crystal, space group, functional, result, experiment
ErMgF5, Immm, "PBEsol, harmonic", "lowest optical phonon at Γ (negative if imaginary) by PBEsol 88 cm⁻¹; highest phonon at Γ without the LO shift by PBEsol 505 cm⁻¹; lowest phonon among the waves that double the cell (negative if imaginary) by PBEsol 32 cm⁻¹; most imaginary phonon (negative, or 0 if there is none) by PBEsol 0 cm⁻¹; top of the phonon spectrum by PBEsol 527 cm⁻¹; mean phonon frequency by PBEsol 282 cm⁻¹", -
TlCdCl3, Pnma, r2SCAN+rVV10, density 5.46 g/cm³; energy above competing phases -30 meV/atom; cohesive energy 2.90 eV/atom, TlCdCl3 (phase not stated): density = 5.31 g/cm³
rhombohedral Pb3(PO4)2, -, PBE, formation energy -1.85 eV/atom, "Pb3(PO4)2 (C2/c): formation enthalpy = -620.3 kcal/mol (single crystal, 298 K)"
SrSb2O6, P63/mcm, r²SCAN, electronic permittivity by r2SCAN 3.22, -
ZnMnCl4, Cmcm, r2SCAN+U+rVV10, net magnetic moment 0.00 μB/atom, -
MnF3, Pm-3m, r2SCAN+U, volume 14.1 Å³/atom, MnF3 (C2/c): volume = 12.55 Å³/atom (diffraction)
UTiO5, C2/c, r²SCAN, volume 13.0 Å³/atom, -
Ag2BaGeSe4, I222, PBE, formation energy -0.73 eV/atom, -
CuPS, Pnma, HSEsol, formation energy -0.33 eV/atom, -
Zn4TlAs3, R-3m, r2SCAN+rVV10, bulk modulus 52 GPa, -
L21 Ru2FeSn, -, r²SCAN, formation energy -0.10 eV/atom, -
BaCu5CdP2, P4/mmm, r²SCAN, density 6.85 g/cm³; energy above competing phases 13 meV/atom; cohesive energy 3.65 eV/atom; states at Fermi level 0.20 per eV per atom, -